First-principles data

With DFT-r2SCAN, we obtain for MgRh4Al3 (Cmmm) (+1.5% biaxial strain in the (001) plane) a length of lattice vector a of 6.096 Å, a cell parameter along the b axis of 12.19 Å, a c lattice constant of 2.961 Å, a ρ_calc of 7.801 g/cc, an average nearest-neighbor distance of 2.594 Å and a d_min(Rh–first shell) of 2.578 Å.

When SiS2 (Ibam) is measured, a = 5.564 Å (structure determination, on the paper's own axes). When unstrained SiS2 (Ibam) is measured, the density is 2020 kg/m³ (298 K). With HSE06+D3, we obtain for orthorhombic SiS2 (Ibam) (+2% uniaxial strain along [001]) a length of lattice vector a of 5.579 Å, a cell parameter along the b axis of 10.12 Å, a c lattice constant of 5.645 Å, a ρ_calc of 1.923 g/cc, an average nearest-neighbor distance of 2.134 Å and a d_min(S–first shell) of 2.134 Å.